We ran r2SCAN+D3(BJ) on tetragonal Hf3Te2 (I4/mmm, #139) (remark: without LO-TO splitting) and found that its maximum zone-center phonon frequency (no LO-TO splitting) is 175 cm^-1. When tetragonal MgAg2Sn (P4/mmm, #123) is calculated with HSE06, the theoretical band gap is 0.0 eV. When AuSb (P21/m) is calculated with PET-OMat-S (machine-learned potential) (remark: without LO-TO splitting), the maximum zone-center phonon frequency (no LO-TO splitting) is 128 cm^-1. We ran PBEsol on Mg2ZrTi (P4mm) and found that its lowest q = 0 optical phonon frequency ν_opt (minus sign if imaginary) is 119.8 cm^-1, its phonon contribution to the basal-plane electrical resistivity at 300 K is 23.05 μΩ cm, its phonon contribution to the c-axis resistivity at 300 K is 42.44 μΩ cm, its electron-phonon coupling parameter is 0.361 and its electronic MFP λe (T = 300 K) is 8.460 nm. We ran r2SCAN on hexagonal ScTlSe2 (P6_3/mmc, #194) and found that its formation energy from the elements is -1.5 eV atom⁻¹. When monoclinic Cd3In3P3Se2S (Cm, #8) (under 1 GPa) is calculated with r2SCAN, the atomic volume is 26 Å^3/atom. We ran vdW-DF3-opt2 on triclinic CdInAlSe3Te (P1, #1) (uniaxial strain ε = +3.6% along [100]) and found that its ΔE vs. the undeformed cell is 3.003 meV/atom and its applied uniaxial stress (σ > 0 for tension) is 1.042 GPa. When hexagonal NaKTe (P-62m, #189) is calculated with PBEsol, the formation energy from the elements is -0.8 eV atom⁻¹. When triclinic WNb4 (P-1, #2) is calculated with r2SCAN, the atomic volume is 17 Å^3/atom. When Ta2Nb2CN (P3m1) (+2% biaxial strain in the (0001) plane) is calculated with PBEsol, the theoretical band gap is 0.0 eV. We ran PBEsol on orthorhombic Al3NbO7 (Cmcm, #63) and found that its VRH shear modulus G is 50.15 GPa, its isotropic Young's modulus in the Voigt–Reuss–Hill (VRH) scheme is 128.3 GPa, its Poisson's ratio (Hill) is 0.279, its longitudinal sound speed in the polycrystalline material is 6.864 km/s and its transverse sound velocity vt of the polycrystalline aggregate is 3.798 km/s. When delafossite copper(I) aluminate (R-3m, #166) (-1% (11-20) biaxial strain) is calculated with rigid-ion Morse (force field), the atomic volume is 10 Å^3/atom. Experimentally, unstrained CuAlO2 (R-3m) has a volume of 10.04 Å³/atom (diffraction). When tetragonal TaNbWMo (P4mm, #99) is calculated with r2SCAN, the mean density of states in a window of roughly ±0.2 eV centred on EF is 0.639 states/eV per atom, the mean Fermi speed is 6.927 10⁵ m/s, the direction-averaged Drude plasma frequency is 7.806 eV, the basal-plane Drude plasma energy ħω_p is 7.855 eV, the ħω_p,c is 7.708 eV and the mean ρ0 × λ over crystal directions is 7.207 10⁻¹⁶ Ω m². We ran PET-MAD-S 1.6 (machine-learned potential) on trigonal ordered Mg0.375Zn0.625O (P3m1, #156) and found that its atomic volume is 12 Å^3/atom. We ran PBEsol on trigonal V2Re (P-3m1, #164) and found that its mean ρ0 × λ over crystal directions is 8.072 10⁻¹⁶ Ω m², its basal-plane ρλ is 8.639 10⁻¹⁶ Ω m², its ρλ product along [001] is 7.135 10⁻¹⁶ Ω m², its Poisson's ratio (Hill) is 0.320, its longitudinal sound speed in the polycrystalline material is 5.931 km/s and its transverse sound velocity vt of the polycrystalline aggregate is 3.055 km/s. When tetragonal diniobium nitride (P4_2/mnm, #136) is calculated with WC, the mean density of states in a window of roughly ±0.2 eV centred on EF is 0.685 states/eV per atom. When cubic TiWNiAl (F-43m, #216) is calculated with PBEsol, the mean density of states in a window of roughly ±0.2 eV centred on EF is 1.233 states/eV per atom, the mean Fermi speed is 2.248 10⁵ m/s, the VRH shear modulus G is 49.61 GPa, the isotropic Young's modulus in the Voigt–Reuss–Hill (VRH) scheme is 136.3 GPa, the elastic modulus C11 is 225.5 GPa and the elastic modulus C12 is 157.0 GPa. When In5As4Sb (I-4) is calculated with LDA, the formation energy from the elements is -0.2 eV atom⁻¹. When Li5InO4 (P2/m) is calculated with r2SCAN+rVV10, the atomic volume is 9 Å^3/atom. When monoclinic CsVBr6 (C2/m, #12) is calculated with PBEsol, the density ρ is 4.099 g cm⁻³, the average nearest-neighbor distance ⟨dNN⟩ is 2.572 Å, the unit-cell parameter a is 10.65 Å, the length of lattice vector b is 7.135 Å, the c-axis length is 8.720 Å and the cell angle beta (conventional cell) is 125.8 degrees. We ran PBEsol on monoclinic Lu2ScS4 (Cm, #8) and found that its bulk modulus B is 66 GPa. We ran HSE06 on Zr2VIn3 (R-3m) and found that its formation energy from the elements is -0.3 eV atom⁻¹. We ran HSE06 on monoclinic FrPtCl5F (Cm, #8) (remark: doubtful: the cell and its end members may not have kept one structure) and found that its ΔE_mix vs. R-3m FrPtF6 and R-3m FrPtCl6 is -5.601 meV/atom. We ran PBE0 on calcite-type zinc carbonate (-3% (11-20) biaxial strain) and found that its theoretical minimum direct band gap is 7.609 eV.